Within DFT (PBEsol), the (10$\bar{1}$0) facet of trigonal CrPtSb$_{2}$ [P$\bar{3}$m1, trigonal] (10.7 Å film) is found to have a vacuum work function of 4.69 eV.
A (001) thin film of AlCu (about 13 Å thick (on the ordered crystal's own axes)) was studied in DFT (r2SCAN), where its vacuum work function equals 4.62 eV.
Within DFT (PBEsol), the (001) facet of monoclinic ordered RuGe$_{0.5}$Si$_{0.5}$ [P2$_{1}$, monoclinic] (4.8 Å film) is found to have a vacuum work function of 4.78 eV.
Within DFT (PBE), the (110) surface of B2 NiAl [Pm-3m] (8.2 Å film) is found to have a vacuum work function of 4.77 eV. Experimentally, it has a work function of 4.81 eV (CsCl structure (B2), (110) face, photoemission low-energy cutoff).
Within DFT (PBE), the (110) facet of L10 FeNi (5.3 Å film) is found to have a vacuum work function of 4.60 eV.
A P$_{\mathrm{Te}}$ center (site 3 of 3) in a sheet of ordered Sb$_{2}$Se$_{1.5}$Te$_{1.5}$ (1 in 6) was studied in DFT (PBEsol) (remark: doubtful), where its vacuum work function equals 5.15 eV.
The (100) facet of orthorhombic N$_{3}$Nb$_{2}$RuW [Imm2, orthorhombic] (10.5 Å film) was studied in DFT (PBE), where its vacuum work function equals 3.69 eV.
The (100) facet of tetragonal GeTeZr [P4/nmm, tetragonal] (7.7 Å film) was studied in DFT (PBE), where its vacuum work function equals 4.26 eV.
Within DFT (PBEsol), the (11$\bar{2}$0) facet of hexagonal N$_{2}$NbTi [P$\bar{6}$m2, hexagonal] (8.8 Å film) (remark: doubtful) is found to have a vacuum work function of 3.59 eV.
Within DFT (PBE), a freestanding sheet of hexagonal niobium diselenide [P6$_{3}$/mmc, hexagonal] (2 layers) (remark: doubtful) is found to have a vacuum work function of 5.63 eV.
Within DFT (PBEsol), the (11$\bar{2}$0) facet of rhombohedral CHfNTi [R3m, rhombohedral] (4.7 Å film) is found to have a vacuum work function of 3.59 eV.
Within DFT (PBE), a (010) thin film of ordered W$_{0.5}$Mo$_{0.5}$ (about 9 Å thick ({110} on the underlying cubic axes), with Nb for the outermost Mo) is found to have a vacuum work function of 4.62 eV.